Simulation summary

wurtzite AlSb
functional: DFT (PBEsol)
Voigt–Reuss–Hill shear modulus: 28.00 GPa
Young's modulus (Voigt–Reuss–Hill average): 71.59 GPa
c11: 95.16 GPa
c12: 37.41 GPa
c13: 27.30 GPa
experiment: AlSb (zincblende, F-43m): shear modulus = 31.1 GPa (isotropic polycrystal average), Young's modulus = 79.4 GPa (isotropic polycrystal average)

Cu6ZnGe (P-6m2), -1.6% biaxial strain in the (0001) plane
functional: DFT (PBEsol)
unit-cell parameter a: 5.075 angstrom
c lattice constant: 4.238 angstrom
ρ: 9.122 g/cm³
average nearest-neighbor distance: 2.525 angstrom
shortest bond length from Ge to its first coordination sphere: 2.538 angstrom
longest center-to-vertex distance in the Ge coordination polyhedron: 2.585 angstrom

trigonal SnGe3 (P3m1), +1.5% biaxial strain in the (11-20) plane, other dimensions held
functional: SevenNet-l3i5 (machine-learned potential)
strain energy: 4.364 meV per atom
average in-plane normal stress (+ tensile, − compressive): 1.706 GPa

rhombohedral Na2ClBr (R-3m), -1% biaxial strain in the (10-10) plane
functional: DFT (PBE)
calculated minimum vertical band gap: 4.199 eV

trigonal InCuTe2 (P3m1)
functional: DFT (PBE)
unit-cell parameter a: 4.431 angstrom
c lattice constant: 7.358 angstrom
ρ: 5.755 g/cm³
average nearest-neighbor distance: 2.675 angstrom
minimum Cu–neighbor distance d_min: 2.604 angstrom
experiment: InCuTe2 (chalcopyrite, I-42d): density = 6.1 g/cm³

rhombohedral GeSi5C2 (R3m), +2% biaxial strain in the (0001) plane
functional: PET-OMat-S (machine-learned potential)
strain energy: 5.692 meV per atom
average in-plane normal stress (+ tensile, − compressive): 3.106 GPa

trigonal MoW3Se4Te4 (P3m1), -3% biaxial strain in the (0001) plane
functional: rev-vdW-DF2
lattice strain Δd/d_0 of the (0001) planes: 1.497 %

wurtzite CuCl (P63mc)
functional: DFT (PBE)
softest optical mode frequency at q = 0 (negative if unstable): 28.83 cm-1

rhombohedral LiAsF6 (R-3), -0.8% biaxial strain in the (0001) plane
functional: DFT (r2SCAN)
remark: doubtful: two programs disagree under PBEsol
volume: 11.1 A^3/atom

TaVO5 (Pm), at 4.5 GPa
functional: DFT (PBEsol)
volume: 11.8 A^3/atom
experiment: TaVO5 (Pnma) at ambient pressure: volume = 16.19 Å³/atom (diffraction)

tetragonal Th2SbO2I (P4mm), on the lattice of Th2AsO2I
functional: DFT (PBEsol)
average nearest-neighbor distance: 2.654 angstrom
average nearest-neighbor distance at the 13-coordinate Sb site: 3.434 angstrom

monoclinic ZnCd2MgSe4 (Cm)
functional: HSE06@PBE
calculated band gap E_g: 1.90 eV

monoclinic Al2Ga3InP6 (Pm), +1.5% uniaxial strain along [010]
functional: DFT (PBE)
strain energy: 1.749 meV per atom
σ (uniaxial, tension positive): 1.723 GPa

Si3GeSn2 (I-4m2), at 3 GPa
functional: DFT (PBEsol)
remark: without LO-TO splitting
maximum zone-center phonon frequency (no LO-TO splitting): 382 cm-1

tetragonal Hf2LaNaO6 (P4/mmm)
functional: DFT (PBEsol)
volume: 13.6 A^3/atom

RbCaHfNbO6 (F-43m)
functional: MACE-MPA-0 (machine-learned potential)
volume: 13.8 A^3/atom

tetragonal Pd6FeMn (P4/mmm)
functional: optB86b-vdW
heat of formation: -0.14 eV atom⁻¹

Na2La2Ti3O10 (I4/mmm), +3% biaxial strain in the (001) plane
functional: DFT (PBEsol)
lattice strain Δd/d_0 of the (001) planes: -2.569 %

rhombohedral MoSTe (R3m), at 2 GPa
functional: DFT (LDA)
remark: without LO-TO splitting
maximum zone-center phonon frequency (no LO-TO splitting): 429 cm-1

Cu5Co4Ni (P4/mmm)
functional: DFT (PBE)
density of electronic states g(E) within roughly 0.2 eV on either side of the Fermi level: 0.937 states/eV per atom
degree of spin polarisation around E_F: -69.79 %
largest local magnetic moment (spin contribution): 1.474 μB

rhombohedral Sc (R-3m), -1% biaxial strain in the (0001) plane
functional: DFT (PBEsol)
unit-cell parameter a: 3.223 angstrom
c lattice constant: 23.25 angstrom
ρ: 3.212 g/cm³
average nearest-neighbor distance: 3.171 angstrom
shortest bond length from Sc to its first coordination sphere: 3.159 angstrom
longest center-to-vertex distance in the Sc coordination polyhedron: 3.223 angstrom
experiment: unstrained Sc (hex, P63/mmc): density = 2.99 g/cm³

cubic CrAgK2F6 (Fm-3m)
functional: DFT (PBE)
volume: 16.2 A^3/atom

orthorhombic ZrMnO2Br2 (Pmm2)
functional: rev-vdW-DF2
m_e*: 1.93 m_e

trigonal MoNbSSe3 (P3m1), +2% uniaxial strain along [1-100]
functional: PBE+D3(BJ)
average strain perpendicular to the loading direction: -0.394 %

CoCu3Al3 (R3m)
functional: DFT (PBEsol)
heat of formation: -0.14 eV atom⁻¹

rhombohedral Sc4Y3N7 (R-3m), R-3m order with 29% unlike pairs
functional: DFT (PBEsol)
volume: 12.5 A^3/atom

monoclinic Pt3IrGe2Si2 (Pm)
functional: revPBE
density of electronic states g(E) within roughly 0.2 eV on either side of the Fermi level: 0.280 states/eV per atom

InB5N6 (P3m1)
functional: r2SCAN+D3(BJ)
density of electronic states g(E) within roughly 0.4 eV on either side of the Fermi level: 0.132 states/eV per atom

wurtzite CdTe (P6_3mc), +1% biaxial strain in the (11-20) plane
functional: r2SCAN+D3(BJ)
calculated minimum vertical band gap: 1.198 eV
experiment: CdTe (P63mc): band gap = 1.47 eV (film, UV-Vis absorption)

cubic SnNi2Mo (Fm-3m), +1.5% biaxial strain in the (001) plane, other dimensions held
functional: DFT (PBEsol)
calculated band gap E_g: 0.00 eV

PtNi5 (Pmmm), -1% uniaxial strain along [001]
functional: DFT (PBE)
net spin moment: 0.60 μB per atom

orthorhombic ZnNiN2Cl2 (Amm2), at 4 GPa
functional: rev-vdW-DF2
density of electronic states g(E) within roughly 0.2 eV on either side of the Fermi level: 0.428 states/eV per atom